DFT results

Task: estimate the PBEsol result for BaCu2Sn (#166).
Answer: second-order elastic constant C13 20.51 GPa, second-order elastic constant C33 73.60 GPa, second-order elastic constant C44 14.77 GPa, direction-averaged Drude plasma frequency 4.291 eV, in-plane Drude plasma frequency 4.894 eV and orientationally averaged ρλ figure of merit 19.11 10⁻¹⁶ Ω m²

Q: What does PBEsol give for Al3B2As5 (#160) (-2.4% isotropic strain within the (10-10) plane) (remark: without LO-TO splitting)?
A: The highest Γ-point phonon frequency is 680 1/cm.

Task: estimate the PBEsol result for Hf2CSn (#166).
Answer: e-ph resistivity at room temperature (I ∥ ab) 16.65 μΩ-cm, phonon-limited electrical resistivity ρc at room temperature 53.90 μΩ-cm, e-ph coupling constant 0.494 and electronic mean free path at room temperature 6.131 nm

Task: estimate the PBEsol+DMFT result for HfTiMoCo (#99) (in the unit cell of HfTiMoPt).
Answer: largest long-lived d-shell local moment in the paramagnetic state 0.377 μ_B, highest instantaneous on-site magnetic moment of the d electrons 1.774 μ_B and quasiparticle mass renormalisation 1.400

Task: estimate the HSE06 result for InGaAl4N6 (P3m1).
Answer: calculated Eg (direct) 2.539 eV

Q: What does r²SCAN give for In2GaNAs2 (#119)?
A: The enthalpy of formation is -0.17 eV per atom.

Task: estimate the PBEsol result for RuPtGaAl (#216).
Answer: second-order elastic constant C44 101.6 GPa, direction-averaged Drude plasma frequency 4.617 eV, orientationally averaged ρλ figure of merit 16.58 10⁻¹⁶ Ω m², polycrystalline Poisson's ratio ν (Hill average) 0.354, longitudinal sound velocity vl (polycrystalline) 5.112 km s⁻¹ and speed of sound (shear waves, polycrystal) 2.431 km s⁻¹

Q: What does PBEsol give for Sr2LaTaO6 (#148)?
A: The enthalpy of formation is -3.15 eV per atom.

Q: What does r²SCAN give for orthorhombic tungstia (#60)?
A: The wavenumber of the lowest-lying optical phonon at the Brillouin zone centre (negative if imaginary) is -31.19 1/cm.

Task: estimate the r²SCAN result for NbMnGa (I4mm) (remark: doubtful: it relaxed to a cell whose proportions differ from the given one's by over 8%).
Answer: K0 119 GPa

Q: What does r²SCAN give for hexagonal ZrO (P-62m) (+1.8% shear strain between [0001] and [1-100])?
A: The mean nearest-neighbour (NN) spacing is 2.177 Å, the d_min(O–first shell) is 2.144 Å and the longest O–X distance (X = first-shell neighbor) is 2.283 Å.

Task: estimate the r2SCAN0 result for ordered In0.5Ga0.5N (#122) (+1% isotropic strain within the (001) plane).
Answer: calculated band gap Eg 2.28 eV
As measured, In0.5Ga0.5N (alloy, wurtzite, P63mc) has a band gap of 1.75 eV (film, 295 K, optical absorption).

Q: What does r²SCAN give for InGaBAlSb4 (Pm)?
A: The wavenumber of the lowest-lying optical phonon at the Brillouin zone centre (negative if imaginary) is 37.23 1/cm.

Task: estimate the r²SCAN result for Sn3PtO8 (#71).
Answer: electron effective mass m* 0.34 m_0

Q: What does PBEsol give for CdGa4As4S (#160) (remark: without LO-TO splitting)?
A: The highest Γ-point phonon frequency is 343 1/cm.

Task: estimate the HSE06 result for ordered CaIn0.5Ga0.5N (#99) (under 3 GPa).
Answer: wavenumber of the lowest-lying optical phonon at the Brillouin zone centre (negative if imaginary) 109.8 1/cm

Q: What does r2SCAN+D3(BJ)-ATM give for SrSnF6 (#149)?
A: The electron effective mass m* is 0.69 m_0.

Task: estimate the TM result for barium metastannate (#148).
Answer: enthalpy of formation -2.31 eV per atom

Task: estimate the HSE06 result for NbNiCo4 (#216) (in the unit cell of NbRhCo4) (remark: doubtful: the run may have ended in a false, metastable or unconverged electronic or spin state).
Answer: wavenumber of the lowest-lying optical phonon at the Brillouin zone centre (negative if imaginary) -217.5 1/cm

Task: estimate the PBEsol result for KIrS2 (#160) (uniaxially strained by +3% along [0001], zero transverse strain).
Answer: wavenumber of the lowest-lying optical phonon at the Brillouin zone centre (negative if imaginary) 93.61 1/cm

Task: estimate the PBEsol result for Hf6NiGe2 (P-62m) (remark: without LO-TO splitting).
Answer: highest Γ-point phonon frequency 224 1/cm

Q: What does HSE06 give for PdAu7 (Fm-3m) (remark: without LO-TO splitting)?
A: The highest Γ-point phonon frequency is 156 1/cm.

Task: estimate the PBEsol result for PbCdSSe (#12).
Answer: wavenumber of the lowest-lying optical phonon at the Brillouin zone centre (negative if imaginary) 49.97 1/cm

Task: estimate the vdW-DF-cx result for RbK4AuP2 (#166).
Answer: electron effective mass m* 0.26 m_0